vacancy-ordered double perovskite Cs2SnCl6 [Fm-3m] was studied in PET-OMAD-S (machine-learned potential) (remark: without LO-TO splitting), where its top zone-centre optical mode equals 293 cm⁻¹. When it is measured, the highest zone-centre phonon is 308 cm⁻¹ (vacancy-ordered double perovskite, powder, Raman spectroscopy).